DFT results

According to PBE+U, Al2EuO5Sr in P4/mmm has a ΔEf of -3.3 eV atom⁻¹.
According to PBE+U, CoCs2O7P2 in P-421m has a ΔEf of -2.5 eV atom⁻¹.
At the AM05 level, AuBiLi2 in F-43m shows a ΔEf of -0.4 eV atom⁻¹.
At the SevenNet-l3i5 (machine-learned potential) level, BiCu2Ni in Fm-3m shows a ΔEf of 0.3 eV atom⁻¹.
At the PBEsol level, NbTaW2 in C2/m (C2/m atomic arrangement with 67% mixed pairs) shows a ΔEf of -0.1 eV atom⁻¹.
At the PBEsol level, tantalum digermanide (TaGe2) in I4/mmm shows a ΔEf of -0.3 eV atom⁻¹.
At the PBE+U level, GdGaBi2 in I-42d shows a ΔEf of -0.4 eV atom⁻¹.
At the r2SCAN+D3(BJ) level, HfPtSSe3 in P3m1 shows a ΔEf of -1.1 eV atom⁻¹.
According to PBE+D3(BJ), AgSb2 in P21/c has a ΔEf of 0.1 eV atom⁻¹.
At the MACE-MPA-0 (machine-learned potential) level, As2GaIn in Cm shows a ΔEf of -0.3 eV atom⁻¹.
According to PBE, Mn5Si3-type pentaniobium trisilicide has a ΔEf of -0.6 eV atom⁻¹. In experiments on Nb5Si3 (I4/mcm), the formation enthalpy is -516.8 kJ/mol (powder, 298 K, direct synthesis calorimetry).
According to revTPSS, Nb2O13Pb4Sn2 in Imm2 (remark: doubtful: it includes the strain energy of another functional's geometry) has a ΔEf of -1.8 eV atom⁻¹.
At the r²SCAN level, C2PbSi2Sn in P3m1 (remark: doubtful: it includes the strain energy of another functional's geometry) shows a ΔEf of 0.5 eV atom⁻¹.
According to PET-MAD-S 1.6 (machine-learned potential), C4Ge2Mo3Sn3 in P3m1 (remark: doubtful: it includes the strain energy of another functional's geometry) has a ΔEf of 0.6 eV atom⁻¹.
At the PBEsol level, Pt2GeSi in Pmc21 shows a ΔEf of -0.6 eV atom⁻¹.
At the MACE-MPA-0 (machine-learned potential) level, Al3BN6Sc2 in P3m1 shows a ΔEf of -1.2 eV atom⁻¹.